NdS2 (P4/nmm): theory against experiment

### Volume
| source | value | notes |
|---|---|---|
| DFT (r2SCAN) | 21.66 Å³/atom | calculated |
| lab | 21.65 Å³/atom | diffraction |